Simulation summary

crystal & symmetry & case & theory & result & experiment \\
\hline
HfZr & - & (11-20) film, about 10 Å thick, with Al for the outermost Hf & PBE & WF 3.6 eV & - \\
monoclinic ordered Hf$_{0.5}$ZrTi$_{0.5}$S$_3$O & C2, monoclinic & - & PBEsol & electron effective mass m* 0.40 m_0 & - \\
hexagonal Ni$_2$SbTe$_2$ & P6$_3$/mmc, hexagonal & atomically thin sheet, 2 layers & LDA & D(E) averaged from about 0.2 eV below to about 0.2 eV above E$_F$ 0.500 states/eV per atom & - \\
orthorhombic ordered Sb$_2$S$_{1.5}$Se$_{1.5}$ & Pmc2$_1$, orthorhombic & atomically thin sheet, 2 layers & HSE06@PBE & calculated minimum vertical band gap 1.514 eV & Sb2S1.5Se1.5 (alloy, Pnma): band gap 1.33 eV (nanostructure, optical absorption) \\
KLaTi2O6 & P4/mmm & Sr substituting for K, 1 in 4 & PBEsol & calculated widest band gap in the vicinity of the Fermi level 2.057 eV; calculated E$_{LUMO}$ − E$_{HOMO}$ 0.000 eV & - \\
rhombohedral LiAgTa$_2$O$_6$ (lithium silver tantalum oxide) & R3, rhombohedral & $\mathrm{Nb_{Ta}}$ center (site 1 of 2), 1 in 8 & PBEsol & calculated widest band gap in the vicinity of the Fermi level 2.216 eV; calculated E$_{LUMO}$ − E$_{HOMO}$ 2.216 eV & - \\
monoclinic ordered In$_{0.75}$Ga$_{0.25}$P(0 1 0) surface & Cm, monoclinic & 6.1 Å film & PBEsol & ionization potential (IP) 5.3 eV & - \\
monoclinic Y$_3$AlO$_6$ (yttrium aluminum oxide) & Cm, monoclinic & (0 1 0) slab, 5.2 Å film & PBEsol & E$_{surf}$ 1.0 J/m² & - \\
rhombohedral La$_2$YScO$_6$ (lanthanum yttrium scandium oxide) & R3, rhombohedral & - & PBE & cell volume per atom 15 Å³ per atom & - \\
rhombohedral ReAg$_2$Cl$_6$ (rhenium silver chloride) & R-3, rhombohedral & - & rev-vdW-DF2 & formation enthalpy -0.6 eV atom⁻¹ & - \\
TaNbAsP & P3m1 & (11-20) surface, 8.4 Å film & PBE & WF 4.2 eV & - \\
trigonal Sn$_3$SeTe$_2$(10-10) surface & P-3m1, trigonal & 15.1 Å film & PBEsol & ionization potential (IP) 4.3 eV & - \\